First-principles data

MoSi2-type Ti2Pd | HSE03 | calculated energy gap 0.0 eV
TiPdS2 (space group R-3m) | PET-OMat-S (machine-learned potential) | frequency of the lowest Γ-point optical mode (negative values denote imaginary frequencies) 72.64 cm⁻¹
LiAlO2 (space group I-42d) | MACE-MPA-0+D3(BJ) (machine-learned potential) (remark: without LO-TO splitting) | ω_max(Γ) 745 cm⁻¹
Ga3AlSb2As2 (space group Amm2) | MACE-MPA-0 (machine-learned potential) | bulk modulus B0 53 GPa
Cr3MnSn2 (space group P4mm) | vdW-DF2 (remark: without LO-TO splitting) | ω_max(Γ) 286 cm⁻¹
Pt6SnPb5 (space group R32), -2.25% biaxial strain in the (0001) plane, other dimensions held | OFR2 | density of states N(E) averaged over approximately EF ± 0.4 eV 0.426 states/eV per atom | E(ε) − E(0) 18.99 meV per atom | average in-plane stress (tensile positive) -6.611 GPa
K3Ag3Bi2 (space group R-3m) | LDA | average volume per atom 29 A^3/atom
In2Al2SbAs3 (space group P-4m2) | r²SCAN | directionally averaged hole effective mass (harmonic mean) 0.153 m_e
KCaI3 (space group R-3) | r²SCAN+rVV10 | average volume per atom 44 A^3/atom
cubic RuTe2 | LAK | average volume per atom 24 A^3/atom [measured: volume 21.75 Å³/atom (diffraction)]
LuCo2Ge2 (space group I4/mmm), under uniaxial strain of +1.5% in the [001] direction | GGA-PBEsol | frequency of the lowest Γ-point optical mode (negative values denote imaginary frequencies) 103.9 cm⁻¹
GaAlNP (space group P3m1), at 4.5 GPa | r²SCAN | frequency of the lowest Γ-point optical mode (negative values denote imaginary frequencies) 123.1 cm⁻¹
Al4BAs3Sb2 (space group Cm), lattice parameters set to Ga4BAs3Sb2 values | r²SCAN (remark: without LO-TO splitting) | ω_max(Γ) 577 cm⁻¹
Al2B3N5 (space group I-4m2) | TASK | calculated energy gap 3.6 eV
delafossite RhPdO2, ε = -3% along [11-20], all other strain components zero | revTPSS | calculated energy gap 0.0 eV [measured: unstrained RhPdO2 (R-3m): band gap 0 eV (metallic, no gap)]
Ba2Bi2O2S3 (space group C2/m) | GGA-PBEsol | static dielectric constant κ 41
LaAuSe2 (space group Pnnm) | HSE | calculated energy gap 2.3 eV
Mg2Zn3SeTe4 (space group R3m) | r²SCAN | average volume per atom 29 A^3/atom
LaCr2Si2C (space group P4/mmm) | GGA-PBEsol (remark: without LO-TO splitting) | ω_max(Γ) 550 cm⁻¹
Mg5SSe4 (space group I4/mmm), +1.5% biaxial strain in the (001) plane, other dimensions held | r²SCAN | frequency of the lowest Γ-point optical mode (negative values denote imaginary frequencies) 69.52 cm⁻¹ | average ε∞ 5.580 | long-wavelength index of refraction (isotropic average) 2.362 | linear birefringence (e-ray index minus o-ray index) -0.012
γ-InSe, under +2.25% shear between [1-100] and [11-20] | GW (G0W0 from r²SCAN) | calculated minimum direct band gap 1.427 eV [measured: unstrained InSe (rhombohedral, R3m): smallest direct gap 1.35 eV]
Mn2CoGa (space group F-43m), (001) biaxial strain, ε = +2.4% | SevenNet-l3i5 (machine-learned potential) | E(ε) − E(0) 3.129 meV per atom | average in-plane stress (tensile positive) 1.675 GPa
BaAg2P2 (space group I4/mmm) | GGA-PBEsol | formation energy per atom -0.5 eV atom⁻¹
Hf2ZrAg (space group P4/mmm) | GGA-PBEsol | directionally averaged resistivity–mean free path product 16.90 10⁻¹⁶ Ω m² | (ρλ)_ab 14.68 10⁻¹⁶ Ω m² | ρ × λ parallel to the c axis 24.22 10⁻¹⁶ Ω m² | Poisson's ratio (Voigt–Reuss–Hill average) 0.309 | speed of sound (longitudinal, polycrystalline) 4.046 km/s | shear sound speed (polycrystalline) 2.127 km/s